Experiment gives InSb (F-43m) a Poisson's ratio of 0.298 (isotropic average of measured elastic constants), a microindentation hardness of 225 kgf/mm², a longitudinal speed of sound of 3.59 km/s (293 K) and a transverse speed of sound of 1.91 km/s (293 K). DFT (PBE) gives wurtzite indium antimonide [No. 186] (started as Cmc21) an elastic constant C44 of 15.33 GPa, an energy relative to the wurtzite structure of 0.00 meV/atom, a Poisson's ratio (Hill average) of 0.282, a Vickers hardness (empirical estimate) of 2.823 GPa, a longitudinal speed of sound in a polycrystal of 3.384 km/s and a transverse speed of sound in a polycrystal of 1.864 km/s. DFT (PBEsol) gives Ag2InN2I [No. 119] (+1.5% biaxial strain in the (001) plane) a volume of 17.5 Å³ per atom. DFT (PBEsol) predicts that Co3Fe [No. 123] (on the lattice of Pt3Fe) has a magnetic moment of 1.20 μB per atom. DFT (PBEsol) gives MnFe2Ni9 [P-3m1] (-1.5% biaxial strain in the (0001) plane) a density of states within about 0.4 eV of the Fermi level of 0.844 states/eV per atom, a spin polarisation near the Fermi level of -32.43 %, a largest spin moment on one atom of 3.119 μB, an energy relative to the unstrained cell of 7.313 meV/atom and a mean in-plane stress, positive in tension of -7.654 GPa. WC predicts that W2MoS9 [No. 65] has a volume of 27.3 Å³ per atom. SevenNet-0 (machine-learned potential) predicts that TiWSi4 [No. 38] (remark: without LO-TO splitting) has a highest zone-center phonon of 355 cm⁻¹. DFT (PBEsol) gives a 2D slab of BiGaS3 a formation energy of -0.41 eV per atom. HSEsol predicts that ScPbSe2I [No. 119] (on the lattice of ScSnSe2I) has a calculated smallest direct gap of 1.561 eV. PBE+D3(BJ) predicts that W2Ta2Se7Te [No. 6] has a volume of 21.1 Å³ per atom. Measurements on Li3AsO4 (Pmn21) find a formation enthalpy of -1702 kJ/mol (298 K, Barin's thermochemical tables). DFT-LDA predicts that low-temperature lithium arsenate (remark: doubtful: it includes the strain energy of another functional's geometry) has a formation energy of -2.13 eV per atom. EAM (force field) predicts that CuAl3 [No. 12] has a volume of 14.1 Å³ per atom. DFT-LDA predicts that InGaAsSb [R3m] (+2% biaxial strain in the (0001) plane) has a volume of 28.6 Å³ per atom. DFT (PBE) predicts that Ag3PSe3 [R3c] has a density of 5.705 g/cm³, a mean distance to the nearest neighbour of 2.431 Å, a lattice constant a of 11.18 Å, a lattice constant c of 9.542 Å and a mean distance from the P site to its 3 nearest neighbours of 2.333 Å. hybrid DFT (HSE06) gives beta-molybdenum disilicide a calculated band gap of 0.55 eV. HSEsol predicts that TiSi2O6 [No. 21] (at 2 GPa) has a calculated smallest direct gap of 6.162 eV. DFT (PBEsol) predicts that GaVC2 [No. 156] (+3% uniaxial strain along [0001]) has a mean transverse strain of -0.602 %.